Simulation summary

## As1 Au2 Ga1 Gd2 (P-6m2, no. 187)
SevenNet-0 (machine-learned potential) results
VRH shear modulus G: 19.43 GPa
E_Hill: 54.41 GPa
C11: 155.9 GPa
C12: 123.0 GPa
C13: 68.20 GPa
C33: 82.79 GPa

## WZ InP
PET-OMat-S+D3(BJ) (machine-learned potential) results
VRH shear modulus G: 31.09 GPa
E_Hill: 80.19 GPa
C11: 107.6 GPa
C12: 48.29 GPa
C13: 32.86 GPa
C33: 129.1 GPa
observed: InP (F-43m): shear modulus = 34 GPa, Young's modulus = 89 GPa

## Al1 As2 Ga3 Sb2 (P-4m2, no. 115)
PBEsol results
VRH shear modulus G: 34.35 GPa
E_Hill: 86.33 GPa
C11: 111.0 GPa
C12: 22.65 GPa
C13: 43.17 GPa

## CdHgTe2 (P-4m2)
PBEsol results
VRH shear modulus G: 13.95 GPa
E_Hill: 37.66 GPa
C11: 64.53 GPa
C12: 24.61 GPa
C13: 36.14 GPa
C33: 52.28 GPa

## Al1 Ga2 In3 Sb6 (P31m, no. 157)
PET-OMat-S (machine-learned potential) results
VRH shear modulus G: 21.28 GPa
E_Hill: 54.20 GPa
C11: 70.05 GPa
C12: 28.70 GPa
C13: 19.60 GPa
C33: 82.69 GPa

## MnAg (Pm-3m), on the lattice of CdAg
SevenNet-0 (machine-learned potential) results
VRH shear modulus G: 6.66 GPa
E_Hill: 18.61 GPa
C11: 32.61 GPa
C12: 29.18 GPa
C44: 14.95 GPa
Poisson's ratio (Hill): 0.398

## ordered GaP0.5Sb0.5 (P-4m2, no. 115)
PBEsol results
VRH shear modulus G: 38.89 GPa
E_Hill: 97.18 GPa
C11: 123.8 GPa
C12: 24.55 GPa
C13: 45.58 GPa
C33: 103.0 GPa

## Co1 Fe1 Si4 (Imma, no. 74)
MACE-MPA-0 (machine-learned potential) results
VRH shear modulus G: 38.98 GPa
E_Hill: 108.4 GPa
highest zone-center phonon frequency of the computed cell: 332.4 cm⁻¹
configurational energy (R-3m ordering taken as zero): -0.457 meV atom⁻¹

## Mo1 Nb1 W2 (C2/m, no. 12), C2/m site ordering, fraction of unlike pairs = 67%
PET-OMAD-S (machine-learned potential) results
VRH shear modulus G: 92.79 GPa
E_Hill: 247.8 GPa
highest zone-center phonon frequency of the computed cell: 272.9 cm⁻¹
configurational energy (P2/m ordering taken as zero): -2.398 meV atom⁻¹
Poisson's ratio (Hill): 0.335
polycrystalline longitudinal sound velocity: 5.092 km s⁻¹

## Ni1 Ru1 Si4 (R-3m, no. 166)
MACE-MPA-0 (machine-learned potential) results
VRH shear modulus G: 18.14 GPa
E_Hill: 52.37 GPa
C11: 172.1 GPa
C12: 139.0 GPa
C13: 135.8 GPa
C33: 234.9 GPa

## CdSe (P3221), on the lattice of HgSe
PET-OMAD-S+D3(BJ) (machine-learned potential) results
VRH shear modulus G: 17.10 GPa
E_Hill: 44.00 GPa
C11: 49.07 GPa
C12: 12.53 GPa
C13: 32.13 GPa
C33: 89.95 GPa
observed: unstrained CdSe (P63mc): shear modulus = 15.3 GPa, Young's modulus = 50 GPa

## ZrPtGe (F-43m)
PET-MAD-S 1.6 (machine-learned potential) results
VRH shear modulus G: 52.77 GPa
E_Hill: 140.9 GPa
C11: 193.5 GPa
C12: 117.3 GPa
C44: 65.64 GPa
Poisson's ratio (Hill): 0.335

## Co2 Fe3 Ni1 (P2/m, no. 10)
MACE-MPA-0 (machine-learned potential) results
VRH shear modulus G: 78.25 GPa
E_Hill: 206.6 GPa
Poisson's ratio (Hill): 0.320
polycrystalline longitudinal sound velocity: 6.028 km s⁻¹
transverse elastic wave velocity in the polycrystal: 3.100 km s⁻¹
θD from the mean sound velocity: 455.4 K

## wurtzite Si0.5Ge0.5
LDA results
VRH shear modulus G: 61.76 GPa
E_Hill: 149.5 GPa
relative energy vs. the P-6m2 polymorph: 5.00 meV atom⁻¹
Poisson's ratio (Hill): 0.210
Vickers hardness predicted by an empirical model: 9.325 GPa

## Ruddlesden-Popper Sr2HfO4 (I4/mmm), at 4 GPa
LDA results
VRH shear modulus G: 86.88 GPa
E_Hill: 221.6 GPa
C11: 353.6 GPa
C12: 58.39 GPa
C13: 88.62 GPa

## SnSi7 (P-43m)
r2SCAN results
VRH shear modulus G: 60.19 GPa
E_Hill: 146.8 GPa
C11: 148.7 GPa
C12: 56.36 GPa
C44: 71.90 GPa

## N1 Nb1 (I41md, no. 109)
MACE-MPA-0+D3(BJ) (machine-learned potential) results
VRH shear modulus G: 179.2 GPa
E_Hill: 467.6 GPa
C11: 702.4 GPa
C12: 265.6 GPa
C13: 253.3 GPa
C33: 644.3 GPa
observed: N1 Nb1 (hexagonal epsilon-N1 Nb1, P63/mmc): shear modulus = 200.5 GPa (ceramic, 300 K, ultrasonic interferometry); N1 Nb1 (ε, hexagonal, P63/mmc): Young's modulus = 480 GPa

## Ca1 Co2 O4 Sr1 (I4/mmm, no. 139)
SevenNet-0 (machine-learned potential) results
VRH shear modulus G: 39.14 GPa
E_Hill: 102.9 GPa
C11: 220.2 GPa
C12: 60.84 GPa
C13: 42.72 GPa
C33: 130.1 GPa

## beta-InSe (P63/mmc, no. 194)
SevenNet-0+D3(BJ) (machine-learned potential) results
VRH shear modulus G: 8.83 GPa
E_Hill: 24.32 GPa
C11: 60.29 GPa
C12: 30.45 GPa
C13: 16.38 GPa
C33: 53.14 GPa

## Ga1 In2 P3 (I-4m2, no. 119)
PET-MAD-S 1.6 (machine-learned potential) results
VRH shear modulus G: 37.25 GPa
E_Hill: 94.65 GPa
C11: 124.8 GPa
C12: 27.41 GPa
C13: 52.59 GPa
C33: 104.2 GPa

## Cu2In2S3Se (C2)
PBEsol results
VRH shear modulus G: 25.13 GPa
E_Hill: 67.52 GPa
Poisson's ratio (Hill): 0.344
polycrystalline longitudinal sound velocity: 4.539 km s⁻¹
transverse elastic wave velocity in the polycrystal: 2.215 km s⁻¹
θD from the mean sound velocity: 266.2 K

## Al1 As1 Ga1 Sb1 (P3m1, no. 156)
PBE+D3 results
VRH shear modulus G: 33.95 GPa
E_Hill: 85.31 GPa
C11: 109.7 GPa
C12: 38.97 GPa
C13: 25.28 GPa

## LaTi2S4I (P4/mmm)
SevenNet-l3i5 (machine-learned potential) results
VRH shear modulus G: 21.77 GPa
E_Hill: 57.83 GPa
C11: 138.0 GPa
C12: 60.03 GPa
C13: 23.14 GPa
C33: 65.99 GPa

## Pt2 S8 Sn1 Zr1 (C2/m, no. 12)
PET-OMat-S (machine-learned potential) results
VRH shear modulus G: 23.46 GPa
E_Hill: 58.54 GPa
Poisson's ratio (Hill): 0.247
polycrystalline longitudinal sound velocity: 3.625 km s⁻¹
transverse elastic wave velocity in the polycrystal: 2.100 km s⁻¹
θD from the mean sound velocity: 246.6 K

## Pb3MgSe4 (R-3m)
GFN1-xTB (tight binding) results
VRH shear modulus G: 31.16 GPa
E_Hill: 82.85 GPa
C11: 114.0 GPa
C12: 57.59 GPa
C13: 68.47 GPa
C33: 112.6 GPa

## In1 Sb1
vdW-DF2 results
VRH shear modulus G: 14.44 GPa
E_Hill: 36.62 GPa
C11: 39.31 GPa
C12: 19.86 GPa
C44: 18.81 GPa
Poisson's ratio (Hill): 0.268
observed: shear modulus = 22.1 GPa (isotropic average of measured elastic constants), Young's modulus = 61.9 GPa (zincblende, isotropic polycrystal average), C11 = 67.2 GPa (zincblende, 298 K), C12 = 36.5 GPa (300 K), C44 = 30.2 GPa (single crystal, 300 K), Poisson's ratio = 0.27 (sphalerite)

## ScAlO3 (R32)
SevenNet-l3i5 (machine-learned potential) results
VRH shear modulus G: 95.68 GPa
E_Hill: 246.8 GPa
C11: 351.9 GPa
C12: 154.1 GPa
C13: 117.2 GPa
C33: 295.7 GPa
observed: ScAlO3 (perovskite, Pnma): shear modulus = 140 GPa (isotropic aggregate value)

## B6 Mg2 Ti1 (C2/m, no. 12)
MACE-MPA-0 (machine-learned potential) results
VRH shear modulus G: 150.5 GPa
E_Hill: 360.3 GPa
Poisson's ratio (Hill): 0.197
polycrystalline longitudinal sound velocity: 11.03 km s⁻¹
transverse elastic wave velocity in the polycrystal: 6.773 km s⁻¹
θD from the mean sound velocity: 1067 K

## delafossite AgGaO2 (R-3m, no. 166)
r2SCAN results
VRH shear modulus G: 50.18 GPa
E_Hill: 136.4 GPa
C11: 262.3 GPa
C12: 93.99 GPa
C13: 80.49 GPa

## Sr2MnTeO6 (C2/m)
PET-OMat-S (machine-learned potential) results
VRH shear modulus G: 47.23 GPa
E_Hill: 125.1 GPa
Poisson's ratio (Hill): 0.324
polycrystalline longitudinal sound velocity: 5.710 km s⁻¹
transverse elastic wave velocity in the polycrystal: 2.912 km s⁻¹
θD from the mean sound velocity: 407.7 K

## wurtzite HgS (P63mc, no. 186)
PBE results
remark: doubtful
VRH shear modulus G: 14.81 GPa
E_Hill: 40.45 GPa
C11: 71.58 GPa
C12: 44.40 GPa
C13: 34.63 GPa
C33: 81.72 GPa

## LaTiO2Se (P4/mmm)
SevenNet-0 (machine-learned potential) results
VRH shear modulus G: 44.72 GPa
E_Hill: 121.4 GPa
C11: 262.7 GPa
C12: 180.1 GPa
C13: 63.67 GPa
C33: 193.2 GPa